crystal  space group  case  functional  cell volume per atom [Å^3/atom]  expt.
TaCu  Pm-3m  CsCl-type input structure  PET-OMat-S (machine-learned potential)  15.1  -
BST50  Fm-3m  -  MACE-MPA-0 (machine-learned potential)  12.7  -
ordered Hf0.75Zr0.25O2  P-42m  -  PET-MAD-S 1.6 (machine-learned potential)  11.2  -
B1 sodium iodide  -  pressure: 3 GPa  PBE  30.3  NaI (Fm-3m) at ambient pressure: volume 33.90 Å³/atom (diffraction)
Ge2SSe  P4/mmm  -  PBEsol  20.3  -
MgCu3O4  P3m1  -  MACE-MPA-0 (machine-learned potential)  11.8  -
GaBP2  P3m1  -  PET-OMat-S (machine-learned potential)  16.0  -
PbTi2SnO6  Fm-3m  -  PBE+U  12.7  -
double perovskite barium iron molybdate  Fm-3m  -  PBE  13.5  volume 13.13 Å³/atom (diffraction)
BaSrSn2S6  Imm2  -  BLYP  28.0  -
Nb3Mn2Si  Fd-3m  -  PBE  14.8  -
Bi7Sb  R3m  uniaxial strain ε = -1% along [0001]  PBE  36.2  -